Computed values

At the r2SCAN level, scheelite-type strontium molybdate(VI) (at 8 GPa) (remark: doubtful) shows a harmonic average of the effective mass of holes over crystal directions of 2.298 m_e. At the HSE06+D3 level, C7H4BrNS (P21) (at 4.5 GPa) shows a calculated band gap Eg of 3.0 eV. At the PET-OMat-S (machine-learned potential) level, Hf4Mo (R-3m) shows a formation energy of 0.0 eV atom⁻¹. According to HSE06, Ru7Co (Fm-3m) (remark: doubtful) has a Hill shear modulus of 225.6 GPa, a Hill Young's modulus EH of 555.8 GPa, an elastic stiffness c44 of 270.8 GPa, a VRH Poisson's ratio of 0.232, a polycrystalline longitudinal sound velocity of 7.239 km/s and a vt (polycrystal) of 4.276 km/s. At the LDA level, TaW2S4Se2 (P3m1) (+0.75% biaxial strain in the (0001) plane) shows an electronic density of states near the Fermi level (within about 0.2 eV) of 0.293 states/eV per atom. According to SCAN, MgYPd (Pnma) (remark: doubtful: it includes the strain energy of another functional's geometry) has an E − E(P-62m) of 1.92 meV atom⁻¹. At the SCAN level, HfZrCN (P4mm) shows a calculated band gap Eg of 0.0 eV. According to PBEsol, Ti3Pt2NiGe3 (P3m1) has a minimum optical phonon frequency ω_min at the Γ point (imaginary modes negative) of 74.40 cm⁻¹. According to SevenNet-l3i5 (machine-learned potential), ordered Zr0.5Ti0.5O2 (Pmmm) (-1.2% uniaxial strain along [010]) has an E_strained − E_unstrained of 1.987 meV atom⁻¹ and a uniaxial normal stress (compression negative) of -4.412 GPa. According to HISS, LiIrSn2O6 (R3) has a V/N of 11 Å3/atom. At the SevenNet-0 (machine-learned potential) level, Ti3NbCu3 (R3m) shows an elastic stiffness c44 of 24.77 GPa, a VRH Poisson's ratio of 0.440, a polycrystalline longitudinal sound velocity of 4.539 km/s, a vt (polycrystal) of 1.486 km/s and a θD^el of 202.6 K. According to r2SCAN, TiSnS4 (P-4m2) has an electron effective mass m* of 0.53 m_e. At the HSE06 level, CrIr2 (C2/m) shows a formation energy of 0.2 eV atom⁻¹. At the TM level, burnt lime (CaO) (-1.2% uniaxial strain along [110]) shows a calculated minimum direct band gap of 3.948 eV. Experimentally, unstrained CaO (Fm-3m) has a smallest direct gap of 7.08 eV (assigned to Γ though others put the least direct gap at X, at an unstated temperature). At the r2SCAN+D3(BJ) level, C18H10S4 (P-1) shows a formation energy of 0.0 eV atom⁻¹. At the optB88-vdW level, TaNb2W3Al2 (C2) shows an electronic density of states near the Fermi level (within about 0.2 eV) of 1.017 states/eV per atom.